Within PBE+U, Fe2NdBaO5 (Pmma, #51) is found to have a volume per atom of 14.0 Å^3/atom. As measured, Fe2NdBaO5 (P4/mmm) has a volume of 13.31 Å³/atom (diffraction).
Within DFT-LDA, MgSiN2 (R3m, #160) (+3% biaxial strain in the (0001) plane) is found to have a volume per atom of 11.2 Å^3/atom.
SbAl2BN4 (Cm) (at 5 GPa) was studied in DFT (PBEsol), where its volume per atom equals 10.2 Å^3/atom.
Within r2SCAN meta-GGA, Sc2YN3 (C2/m, #12) (+3% biaxial strain in the (100) plane) is found to have a volume per atom of 13.1 Å^3/atom.
RbPbI2Br (Pmmm) (at 1.5 GPa, started as P21/m) was studied in r2SCAN meta-GGA, where its volume per atom equals 41.6 Å^3/atom.
SnGe2SiO8 (Pmmm, #47) (-2% uniaxial strain along [010]) was studied in MACE-MPA-0+D3(BJ) (machine-learned potential), where its volume per atom equals 9.7 Å^3/atom.
Ru4GeSi3 (R3) (-1.5% biaxial strain in the (0001) plane) was studied in r2SCAN meta-GGA, where its volume per atom equals 13.1 Å^3/atom.
Within DFT (PBE), GaAl3N4 (P3m1, #156) is found to have a volume per atom of 10.9 Å^3/atom.
4H-Cu (P63/mmc, #194) (+1.5% uniaxial strain along [11-20]) was studied in PET-OMat-S (machine-learned potential), where its volume per atom equals 11.8 Å^3/atom. Experiment gives unstrained Cu (Fm-3m) a volume of 11.81 Å³/atom (diffraction).
Pb2FeCoO6 (Fm-3m) was studied in DFT (PBEsol), where its volume per atom equals 11.0 Å^3/atom.
Within DFT (PBE), orthorhombic Ni2Ge is found to have a volume per atom of 12.0 Å^3/atom.
β′-ZnAg (Pm-3m) was studied in PET-MAD-S 1.6 (machine-learned potential), where its volume per atom equals 15.6 Å^3/atom. Measurements on it find a volume of 15.72 Å³/atom (diffraction).
AlIn3N4 (Pm, #6) (-0.75% biaxial strain in the (100) plane) was studied in GFN1-xTB (tight binding), where its volume per atom equals 15.9 Å^3/atom.
In2GaAlSb4 (P-4m2) was studied in vdW-DF-cx, where its volume per atom equals 32.5 Å^3/atom.
ZrHfN2 (R3m, #160) was studied in DFT (PBEsol), where its volume per atom equals 14.7 Å^3/atom.
Within Stillinger-Weber (force field), CdHgSTe (R3m, #160) is found to have a volume per atom of 29.0 Å^3/atom.
Within MACE-MPA-0 (machine-learned potential), Al2GaYO6 (R32, #155) (R3 order with 75% unlike pairs) is found to have a volume per atom of 10.4 Å^3/atom.
Ti2Mo2CN3 (P3m1, #156) was studied in MACE-MPA-0 (machine-learned potential), where its volume per atom equals 10.1 Å^3/atom.
Si5Ge2Sn3 (R3m, #160) (at 6 GPa) was studied in GFN1-xTB (tight binding), where its volume per atom equals 23.6 Å^3/atom.
Within DFT (PBEsol), Zn2SiO4 (Pbam, #55) is found to have a volume per atom of 9.2 Å^3/atom. Experiment gives Zn2SiO4 (R-3) a volume of 12.46 Å³/atom (diffraction).
Bi4Au (Ccce, #68) was studied in r2SCAN meta-GGA, where its volume per atom equals 30.1 Å^3/atom.
ZnGeO2 (Cmc21, #36) (at 4.5 GPa) was studied in rev-vdW-DF2, where its volume per atom equals 11.4 Å^3/atom.
Hf2NbO6 (P-3m1) (-3% biaxial strain in the (0001) plane) was studied in DFT (PBEsol), where its volume per atom equals 10.2 Å^3/atom.
CdZn4O5 (R3m) was studied in DFT (PBE), where its volume per atom equals 13.2 Å^3/atom.